We ran PBEsol on ordered In0.5Ga0.5S0.5Te0.5 (#6) (-1% equibiaxial strain in (001)) and found that its V/N is 25.4 Å3/atom.
We ran optB88-vdW on D03 Mg3Y (Fm-3m) and found that its V/N is 24.1 Å3/atom.
We ran SevenNet-l3i5 (machine-learned potential) on In2Ni (#225) (+1% equibiaxial strain in (001)) and found that its V/N is 20.5 Å3/atom.
When Ag2CdGeSeTe3 (#8) is calculated with PBEsol, the V/N is 29.7 Å3/atom.
When OsP4Si4 (#1) (+1.5% uniaxial deformation along [010]) is calculated with PET-OMat-S+D3(BJ) (machine-learned potential), the V/N is 16.7 Å3/atom.
We ran LAK on PdTiZn2 (#216) and found that its V/N is 15.2 Å3/atom.
We ran vdW-DF-cx on Zr6PdIn (Pm-3) and found that its V/N is 20.8 Å3/atom.
When AuBi3Ca6Cu2 (#71) is calculated with r²SCAN, the V/N is 26.7 Å3/atom.
When 3R-MoSSe (#160) (-0.75% equibiaxial strain in (0001)) is calculated with r²SCAN+D3(BJ), the V/N is 18.9 Å3/atom.
We ran PET-OMat-S+D3(BJ) (machine-learned potential) on ordered Mg0.4Zn0.6O (#119) (-1% equibiaxial strain in (001)) and found that its V/N is 12.0 Å3/atom.
We ran PBEsol on O3SnSr (#167) and found that its V/N is 13.2 Å3/atom. As measured, O3SnSr (Pnma) has a volume of 13.13 Å³/atom (diffraction).
We ran r²SCAN+D3(BJ) on Cl4Sn (#121) and found that its V/N is 30.6 Å3/atom.
We ran PET-OMAD-S (machine-learned potential) on CrMoV2 (#225) and found that its V/N is 13.0 Å3/atom.
When AlIrMnTa (#216) (-0.75% uniaxial deformation along [111]) is calculated with MACE-MPA-0 (machine-learned potential), the V/N is 14.2 Å3/atom.
When HfO12Sn3Zn4 (#2) is calculated with PBEsol, the V/N is 11.1 Å3/atom.
When Ga3BNAs3 (Amm2) is calculated with PBEsol, the V/N is 17.2 Å3/atom.
We ran rVV10 on PdPtSe4 (#14) (+3% equibiaxial strain in (001)) and found that its V/N is 23.0 Å3/atom.
When H6Rb3Rh (#225) (-0.8% uniaxial deformation along [110]) is calculated with WC, the V/N is 16.0 Å3/atom.
When Ga2TeS (R3m) is calculated with r²SCAN+D3(BJ), the V/N is 25.8 Å3/atom.
We ran HSE06 on V6PtNi (Pm-3) and found that its V/N is 12.9 Å3/atom.
When CGe2PbSi3Sn (#6) is calculated with MACE-MPA-0 (machine-learned potential) (remark: doubtful: it relaxed to a cell whose proportions differ from the given one's by over 8%), the V/N is 22.0 Å3/atom.
We ran r²SCAN on Al4CoCuIr2 (#21) and found that its V/N is 13.3 Å3/atom.
We ran WC on As2Ta (#129) and found that its V/N is 17.5 Å3/atom.
When NbNiSi (Imma) is calculated with SevenNet-l3i5 (machine-learned potential), the V/N is 13.4 Å3/atom.